revPBE gives α-Sm (R-3m) a longitudinal velocity of sound of 2.99 km s⁻¹, a v_T of 1.76 km s⁻¹ and a Debye temperature T_D of 177 K. In experiments on it, the longitudinal speed of sound is 2.89 km/s, the transverse speed of sound is 1.64 km/s and the Debye temperature is 166 K (rhombohedral, low-temperature value).
r2SCAN+D3 predicts that iron diiodide (P-3m1, no. 164) (remark: D3 may have made this false) has a μ_spin(Fe) of 3.52 μB. Measurements on FeI2 (P-3m1) find an ordered moment of 3.7 μB (CdI2 type, for Fe).
optB88-vdW gives CuMnO2 (C2/m, no. 12) an average volume per atom of 11.6 A^3/atom. As measured, it has a volume of 11.38 Å³/atom (diffraction).
DD-RSH-CAM with spin-orbit coupling gives Pb2VO2(SeO3)2Cl (P21) (on the r2SCAN structure) a calculated direct gap E_g^dir of 3.71 eV.
PBE+D3 gives KSb (P21/c) a calculated direct gap E_g^dir of 0.76 eV. As measured, KSb (P21/c) has a band gap of 0.9 eV.
r2SCAN+D3 gives sodium metaborate (R-3c, no. 167) an average volume per atom of 10.5 A^3/atom. As measured, it has a volume of 11.08 Å³/atom (diffraction).
r2SCAN+D4 gives cobalt monoboride (Pnma, no. 62) a lattice constant a of 5.095 Å, a cell parameter along the b axis of 3.036 Å and a length of lattice vector c of 3.871 Å. In the lab, it shows a = 5.247, b = 3.045, c = 3.954 Å (Guinier powder XRD, on the paper's own axes).
revPBE+D3 predicts that Dy4GaSbS9 (Aea2, no. 41) has an average volume per atom of 20.8 A^3/atom. In experiments on it, the volume is 21.73 Å³/atom (293 K, diffraction).